Computed values

Fe3NiTi2O8 (C2/c) was studied in PBE+U, where its magnetization M equals 0.1 μB/atom.
Al4TeSeS2 (P3m1) (-0.75% uniaxial strain along [1-100]) was studied in r²SCAN+rVV10, where its calculated energy band gap equals 0.4 eV.
Within PBE+D3(BJ), a nanosheet of BeSiCSe (lattice fixed to that of BeSiCTe) (remark: doubtful) is found to have an IP of 5.0 eV.
LaScAl2O6 (R32) was studied in DFT-LDA, where its volume per atom equals 10 A^3/atom.
Within PBE+D3(BJ), aluminium trichloride (C2/m) (under biaxial strain of -1.2% in the (001) plane) is found to have a calculated energy band gap of 5.1 eV.
Within GFN1-xTB (tight binding), Bi3TeSe2 (P-3m1) (under biaxial strain of +1.5% in the (0001) plane) is found to have a volume per atom of 28 A^3/atom.
Within GGA-PBEsol, ScAl3N4 (Pm-3m) (+2% uniaxial strain along [110]) is found to have a lowest optical-branch frequency at the BZ center (negative for an imaginary mode) of 232.3 cm-1 and a relative permittivity εr (electronic contribution, averaged over directions) of 6.691.
Hf4MoTa5Si6 (P3) was studied in DFT-LDA (remark: doubtful: the average over energy may be far from the value at the Fermi level itself, and can even change the other way), where its average DOS within approximately ±0.4 eV of the Fermi level equals 0.667 states/eV per atom.
LiAg2Al (Fm-3m) was studied in DFT-LDA, where its volume per atom equals 15 A^3/atom. Experimentally, LiAg2Al (Fm-3m) has a volume of 15.74 Å³/atom (diffraction).
Within HSE06@PBE, ordered In0.5Ga0.5N (P3m1) (uniaxial strain ε = +1.5% along [1-100]) is found to have a calculated Eg (direct) of 1.289 eV. Measurements on In0.5Ga0.5N (alloy, wurtzite, P63mc) find a band gap of 1.75 eV (film, 295 K, optical absorption).
Within PET-OMAD-S (machine-learned potential), SnSi7 (Cm) (+3% uniaxial strain along [100]) is found to have a ΔE vs. the undeformed cell of 6.996 meV per atom and a σ (uniaxial, tension positive) of 3.458 GPa.
Within GFN1-xTB (tight binding), Ge3C (P3m1) is found to have a volume per atom of 19 A^3/atom.
platinum monosilicide (Pm-3m) was studied in RPBE, where its volume per atom equals 15 A^3/atom. When PtSi (Pnma) is measured, the volume is 14.79 Å³/atom (diffraction).
Ti3AlB (Pm-3m) (lattice fixed to that of Ti3AlC) was studied in AM05, where its average DOS within approximately ±0.2 eV of the Fermi level equals 0.561 states/eV per atom.
Within GGA-PBEsol, SnSiO4 (P21) (at 5 GPa) is found to have a longest Si bond length in the first coordination shell of 1.711 Å and a change in cell volume of -20.42 %.
rock-salt zirconium(III) nitride (Fm-3m) was studied in GGA-PBEsol, where its incompressibility equals 271 GPa. When it is measured, the bulk modulus is 216 GPa (single crystal, from measured single-crystal elastic constants).